DFT results

Task: estimate the r2SCAN meta-GGA result for sodium fluorotitanate (Na₂TiF₆) (P3̄1m, No. 162).
Answer: strong-absorption onset (α = 10 μm⁻¹) 5.469 eV, reflectance at 589 nm 4.673 %, RI at 589 nm 1.552, extinction coefficient κ (λ = 589 nm) 0.000, RI at 193 nm 1.239 and extinction coefficient κ (λ = 193 nm) 1.260
When Na2TiF6 (hexagonal, P321) is measured, the refractive index is 1.419 (at 589 nm, in the basal plane).

Task: estimate the BEEF-vdW result for a neutral vacancy on the Ta sublattice (next to 10 Ir and 2 Ta) in Ir₅Ta₃ (Cmmm, No. 65) (32-site supercell).
Answer: D(E) averaged from about 0.4 eV below to about 0.4 eV above E_F 0.642 states/eV per atom

Q: What does r²SCAN+rVV10 give for a neutral vacancy on the La sublattice (13-fold site) in ZnLa₃O (Imma, No. 74) (30-site supercell) (remark: doubtful: a label or description may not fit the structure that was computed)?
A: The D(E) averaged from about 0.4 eV below to about 0.4 eV above E_F is 0.726 states/eV per atom.

Q: What does HSEsol give for a (010)-oriented MoTi surface (Pmmn, No. 59) (film thickness 14.1 Å)?
A: The electron work function is 3.42 eV.

Q: What does SOGGA give for a (112̄0)-oriented Ni₂PdCo₃ surface (P3m1, No. 156) (film thickness 7.6 Å) (remark: doubtful: it includes the strain energy of another functional's geometry)?
A: The surface energy γ is 2.50 J m⁻².

Task: estimate the HSE06 hybrid DFT result for a neutral vacancy on the S sublattice in a sheet of tantalum carbosulfide (Ta₂CS₂) (35-site supercell).
Answer: D(E) averaged from about 0.4 eV below to about 0.4 eV above E_F 0.203 states/eV per atom

Q: What does PBEsol+DMFT give for Mn₂Fe₄GeGa (Amm2, No. 38)?
A: The largest paramagnetic-state d-shell local moment at long times is 2.120 μB and the maximum instantaneous local moment of a d shell is 2.724 μB.

Q: What does PET-OMat-S+D3(BJ) (machine-learned potential) give for SnZrS₂Se₂ (Pmn2₁, No. 31)?
A: The V/N is 24.1 Å³ per atom.

Q: What does r2SCAN meta-GGA give for a neutral Zn vacancy (site 4 of 4) in Zn4STe3 (R3m) (32-atom cell)?
A: The theoretical width of the largest electronic gap close to E_F is 1.029 eV and the theoretical energy of the lowest unoccupied state relative to the highest occupied state is 0.000 eV.

Task: estimate the HSE06 hybrid DFT result for Ga substituting for Hg (site 1 of 3) in BeHg5Te6 (Cm) (1 in 15).
Answer: theoretical width of the largest electronic gap close to E_F 0.394 eV and theoretical energy of the lowest unoccupied state relative to the highest occupied state 0.000 eV

Task: estimate the HSE06 hybrid DFT result for potassium bromide (KBr) (R3m, No. 160).
Answer: c44 7.86 GPa, Voigt-Reuss-Hill Poisson ratio ν_VRH 0.281, longitudinal wave velocity of the polycrystalline aggregate 2.980 km s⁻¹, transverse acoustic velocity v_T in polycrystalline form 1.646 km s⁻¹ and elastic-constant Debye temperature T_D 163.6 K
In experiments on KBr (Fm-3m), the longitudinal speed of sound is 3.08 km/s (at 298 K) and the Debye temperature is 180 K (calorimetric, Debye fit near T = 0.3 theta). In experiments on KBr (rock salt, Fm-3m), the transverse speed of sound is 1.696 km/s (single crystal, 300 K, Hill average of single-crystal constants, ultrasonic pulse). In experiments on KBr (rocksalt, Fm-3m), the Poisson's ratio is 0.3.

Q: What does r²SCAN+rVV10 give for V2CrCo (P4/mmm) (remark: doubtful)?
A: The total magnetic moment per atom is 0.27 μB/atom.

Q: What does HSE12s give for a (311)-oriented Bi₃Ba surface (Pm3̄m, No. 221) (film thickness 4.6 Å)?
A: The theoretical E_g is 0.00 eV.

Task: estimate the r2SCAN meta-GGA result for a neutral vacancy on the Cu sublattice in CuAu₅Mn (P4/mmm, No. 123) (28-site supercell).
Answer: average nearest-neighbor outward relaxation at the defect site -0.090 Å and greatest distance moved by any host atom 0.092 Å

Q: What does r2SCAN meta-GGA give for a (101̄1)-oriented Co₆Ru surface (R3̄, No. 148) (film thickness 8.3 Å)?
A: The D(E) averaged from about 0.2 eV below to about 0.2 eV above E_F is 0.816 states/eV per atom, the spin polarisation of the electronic states near the Fermi level is -67.02 % and the highest spin moment of any atom is 2.187 μB.

Task: estimate the TM result for substitutional Pb on the Ag site in lenaite (silver iron sulfide) (1/16 substitution) (remark: doubtful: the moment doesn't fit the electron count, so bands are partly filled on this k-mesh).
Answer: net μ_spin per cell 0.659 μB and highest spin moment of any atom 3.249 μB

Q: What does r2SCAN meta-GGA give for Ga₃InAl₂As₂Sb₄ (C2, No. 5) (remark: doubtful: the cell and its end members may not have kept one structure)?
A: The E_mix (ref. In₃Ga₃As₂Sb₄ and Al₃Ga₃As₂Sb₄, both C222) is 6.770 meV per atom.

Task: estimate the PBEsol+SOC result for a (001)-oriented SnGaMn surface (I4/mmm, No. 139) (film thickness 6.1 Å).
Answer: D(E) averaged from about 0.2 eV below to about 0.2 eV above E_F 0.868 states/eV per atom, highest spin moment of any atom 3.071 μB and largest single-atom μ_orb (magnitude) 0.023 μB

Q: What does DFT (PBEsol) give for TiCoGe (Cmc21)?
A: The V/N is 13.5 Å³ per atom.

Q: What does HSEsol give for AlCu₅Ni₂ (Pbam, No. 55)?
A: The D(E) averaged from about 0.4 eV below to about 0.4 eV above E_F is 0.240 states/eV per atom.

Q: What does r2SCAN meta-GGA give for a neutral vacancy on the Bi sublattice in BiFeO₄ (I4₁md, No. 109) (36-site supercell) (remark: doubtful: the cells may be in different spin or electronic states, so their differences needn't come from the stated change)?
A: The D(E) averaged from about 0.4 eV below to about 0.4 eV above E_F is 0.148 states/eV per atom, the spin polarisation of the electronic states near the Fermi level is 2.71 %, the net μ_spin per cell is 20.06 μB and the highest spin moment of any atom is 3.152 μB.

Q: What does r2SCAN meta-GGA give for a (112̄0)-oriented Hg₂Cd₃Se₅ surface (R3m, No. 160) (film thickness 4.3 Å)?
A: The ionization potential is 5.78 eV.

Q: What does r²SCAN+rVV10 give for Ti₂Mo₃S₅Se₅ (Cm, No. 8)?
A: The D(E) averaged from about 0.4 eV below to about 0.4 eV above E_F is 0.368 states/eV per atom.

Q: What does r2SCAN meta-GGA give for a (001)-oriented V₂Ti₃N₄ surface (C2/m, No. 12) (film thickness 18.6 Å)?
A: The D(E) averaged from about 0.2 eV below to about 0.2 eV above E_F is 0.503 states/eV per atom.

Task: estimate the DFT (PBEsol) result for a (101̄0)-oriented VHf₂C₃ surface (P3̄m1, No. 164) (film thickness 8.2 Å).
Answer: D(E) averaged from about 0.2 eV below to about 0.2 eV above E_F 0.481 states/eV per atom

Q: What does HSE06 hybrid DFT give for ZnRb₂Te₂ (Ibam, No. 72)?
A: The theoretical width of the largest electronic gap close to E_F is 2.859 eV and the theoretical energy of the lowest unoccupied state relative to the highest occupied state is 2.859 eV.

Q: What does HSE03+SOC give for AgMgSr₂ (P4/mmm, No. 123)?
A: The D(E) averaged from about 0.2 eV below to about 0.2 eV above E_F is 0.796 states/eV per atom.

Task: estimate the sX-LDA result for Ca₂SrO₃ (P3̄m1, No. 164).
Answer: theoretical E_g 4.78 eV

Q: What does HISS+SOC give for a (100)-oriented Zn₂NBr surface (Pna2₁, No. 33) (film thickness 15.5 Å)?
A: The ionization potential is 6.75 eV.

Q: What does r2SCAN meta-GGA give for GaZr₂ (I4/mcm, No. 140)?
A: The a is 6.714 Å, the c-axis lattice parameter is 5.418 Å, the calculated density is 6.857 g/cm³, the average distance from each atom to its closest neighbor is 2.825 Å and the mean separation ⟨d⟩ between gallium and its 10 closest neighbors is 2.848 Å.
As measured, GaZr2 (I4/mcm) has a = 6.708, c = 5.437 Å (diffraction).

Task: estimate the PET-OMAD-S (machine-learned potential) result for ZnScY₂ (P4mm, No. 99).
Answer: isotropic shear modulus μ (Hill approximation) 28.79 GPa, Young's modulus (Voigt–Reuss–Hill average) 71.94 GPa, c11 81.12 GPa, c12 24.05 GPa, c13 38.33 GPa and c33 67.35 GPa

Q: What does r²SCAN+D3(BJ)-ATM give for a (010)-oriented Ga₄BNP₄ surface (Cm, No. 8) (film thickness 7.2 Å)?
A: The surface energy γ is 0.86 J m⁻².